First-principles data

1. GeSi2N4 (Pm), -1.2% biaxial strain in the (100) plane: HSE06@PBE calculated E_g 5.6 eV
2. sulvanite-type copper tantalum sulfide: DFT (r2SCAN) calculated E_g 2.1 eV [lab value: band gap 2.83 eV (powder, optical spectroscopy)]
3. Ni3 Pd1 (Cmmm): revPBE average DOS within approximately ±0.2 eV of the Fermi level 1.572 states/eV per atom, near-E_F spin polarization -79.12 %, largest atomic spin magnetic moment 0.769 μB
4. Ba1 Hf1 O6 Sr1 Zr1 (P4/nmm), sheared by +1.5% between the [001] and [110] axes: SevenNet-0 (machine-learned potential) strain-induced change in total energy 0.806 meV atom⁻¹, shear stress τ 1.166 GPa
5. Cr1 Ni1 Se2 (P-3m1), under an applied pressure of 5 GPa: DFT (PBEsol) volumetric change -4.176 %
6. GeHf5N8 (F-43m): DFT (PBE) (remark: doubtful) hole effective mass m_h* harmonically averaged over directions 0.695 m₀
7. As1 Bi1 Ca3 O7 (I4mm), in the unit cell of Ca3AsTaO7: BLYP average DOS within approximately ±0.4 eV of the Fermi level 0.123 states/eV per atom
8. ordered CdS0.5Se0.5 (P3m1): DFT (PBEsol) atomic volume 26 A^3/atom